{"formula": "AlSiO₃", "case": "(10-10)-oriented slab, ~8 Å thick, indexed on the ordered crystal's axes, outermost O replaced by Se", "xc": "hybrid DFT (HSE06)", "computed lowest direct bandgap [eV]": 3.679}
{"formula": "Sb₆SeTe₈", "sg": "C2/m, No. 12", "case": "two-dimensional crystal, 1 ML", "xc": "HSE06+D3", "computed lowest direct bandgap [eV]": 1.192}
{"formula": "CsTlCu₂Cl₄", "sg": "I222, No. 23", "case": "(010) surface, t_film = 7.9 Å", "xc": "DFT (LDA)", "computed lowest direct bandgap [eV]": 3.334}
{"formula": "CaWO4", "sg": "P2/c", "case": "(010) surface, 17.3 Å film", "xc": "DFT (r2SCAN)", "computed lowest direct bandgap [eV]": 3.965}
{"formula": "CuP₂BiSe₆", "sg": "R-3, No. 148", "xc": "HSE06+D3", "computed lowest direct bandgap [eV]": 2.348, "measured": "CuP2BiSe6 (P-31c): band gap = 1.2 eV (powder, 295 K, diffuse reflectance)"}
{"formula": "TeSe₂", "sg": "R-3m, No. 166", "case": "two-dimensional crystal, 5L", "xc": "DFT-PBEsol", "remark": "doubtful: the gap is so narrow that the bands may be crossed or inverted", "computed lowest direct bandgap [eV]": 0.361}
{"formula": "avogadrite (potassium borofluoride)", "sg": "Pnma, No. 62", "case": "(100) surface, t_film = 13.0 Å", "xc": "HISS", "computed lowest direct bandgap [eV]": 10.21}
{"formula": "HgZn2S2Se", "sg": "R3m", "case": "(11-20) surface, 3.9 Å film", "xc": "hybrid DFT (HSE06)", "computed lowest direct bandgap [eV]": 3.243}
{"formula": "RbSb", "sg": "P2₁/c, No. 14", "case": "(010) surface, t_film = 7.2 Å", "xc": "hybrid DFT (HSE06)", "computed lowest direct bandgap [eV]": 0.640, "measured": "bulk RbSb (P212121): band gap = 0.88 eV"}
{"formula": "SiGeO4", "sg": "Cmmm", "xc": "HSE06@PBE", "computed lowest direct bandgap [eV]": 5.047}
{"formula": "Zn2SeTe", "sg": "I-42d", "case": "(110) surface, 10.4 Å film", "xc": "N12-SX", "computed lowest direct bandgap [eV]": 2.669, "measured": "bulk ZnSe0.5Te0.5 (alloy, F-43m): band gap = 2.12 eV"}
{"formula": "In5PAs2Sb2", "sg": "Imm2", "case": "(100) surface, 4.4 Å film", "xc": "hybrid DFT (HSE06)", "computed lowest direct bandgap [eV]": 2.092}
{"formula": "Hf₃Pt₂Se₁₀", "sg": "C2/m, No. 12", "xc": "HSEsol", "computed lowest direct bandgap [eV]": 1.171}
{"formula": "BeCd₂SeTe₂", "sg": "Imm2, No. 44", "case": "(010) surface, t_film = 8.5 Å", "xc": "hybrid DFT (HSE06)", "computed lowest direct bandgap [eV]": 2.020}
{"formula": "ordered ScOCl₀.₅Br₀.₅", "sg": "Pmm2, No. 25", "case": "two-dimensional crystal, 2L", "xc": "r2SCAN+D3(BJ)", "computed lowest direct bandgap [eV]": 3.836}
{"formula": "ordered Cs₀.₅Rb₀.₅BrF", "sg": "I4mm, No. 107", "case": "(100) surface, t_film = 4.2 Å", "xc": "HSEsol+SOC", "computed lowest direct bandgap [eV]": 3.749}
{"formula": "AgInSe2", "sg": "Pna21", "case": "(010) surface, 17.1 Å film", "xc": "HSEsol", "computed lowest direct bandgap [eV]": 1.460, "measured": "bulk AgInSe2 (chalcopyrite, I-42d): band gap = 1.23 eV (100 K, optical absorption)"}
{"formula": "trizinc diantimonide", "sg": "P-1, No. 2", "case": "(100) surface, t_film = 4.2 Å", "xc": "hybrid DFT (HSE06)", "computed lowest direct bandgap [eV]": 1.649}
{"formula": "BiSb₅SeTe₈", "sg": "Cm, No. 8", "xc": "HSEsol", "computed lowest direct bandgap [eV]": 0.522}
{"formula": "HgPb₂Br₄", "sg": "C2/m, No. 12", "xc": "PBEsol+D3", "computed lowest direct bandgap [eV]": 1.486}
{"formula": "Rb2Cd2OSe2", "sg": "C2/m", "xc": "hybrid DFT (HSE06)", "computed lowest direct bandgap [eV]": 2.346}
{"formula": "NaLi₂LaP₂", "sg": "P-3m1, No. 164", "case": "(11-20) surface, t_film = 4.3 Å", "xc": "MS0", "computed lowest direct bandgap [eV]": 1.819}
{"formula": "HfSnGe₂O₈", "sg": "Cmmm, No. 65", "case": "(010) surface, t_film = 9.9 Å", "xc": "r2SCAN+rVV10", "computed lowest direct bandgap [eV]": 2.079}
{"formula": "boron monoselenide", "sg": "Fmm2, No. 42", "case": "two-dimensional crystal, 4L", "xc": "GW (G0W0 from r2SCAN)", "computed lowest direct bandgap [eV]": 4.256}
{"formula": "Y₂CBr₂", "sg": "R-3m, No. 166", "case": "two-dimensional crystal, 2L", "xc": "HSE06+D3", "computed lowest direct bandgap [eV]": 1.707, "harmonic average of the effective mass of holes over crystal directions [mₑ]": 0.740}
{"formula": "WMo₂Se₄Te₂", "sg": "Cm, No. 8", "xc": "TASK", "computed lowest direct bandgap [eV]": 1.508}
{"formula": "CdZn4S4Se", "sg": "I-4m2", "case": "(100) surface, 3.9 Å film", "xc": "DFT (r2SCAN)", "computed lowest direct bandgap [eV]": 2.805}
{"formula": "ZrSHBr", "sg": "R3m", "xc": "r2SCAN+D3(BJ)-ATM", "computed lowest direct bandgap [eV]": 2.441}
{"formula": "ordered Mg₀.₂Cd₀.₈O", "sg": "I4/mmm, No. 139", "case": "(110) surface, t_film = 6.9 Å", "xc": "HISS", "computed lowest direct bandgap [eV]": 2.775}
{"formula": "CuCd₂InSe₄", "sg": "Cm, No. 8", "case": "(010) surface, t_film = 6.3 Å", "xc": "HISS", "computed lowest direct bandgap [eV]": 1.795, "measured": "bulk CuCd2InSe4 (alloy, F-43m): band gap = 1.05 eV"}
{"formula": "Al₃B₂P₄As", "sg": "Cm, No. 8", "case": "(010) surface, t_film = 3.6 Å", "xc": "r2SCAN+D3(BJ)", "computed lowest direct bandgap [eV]": 2.048}
{"formula": "zinc tantalate", "sg": "Imm2, No. 44", "case": "(100) surface, t_film = 11.3 Å", "xc": "hybrid DFT (HSE06)", "computed lowest direct bandgap [eV]": 5.227, "measured": "bulk ZnTa2O6 (Pbcn): band gap = 4.36 eV"}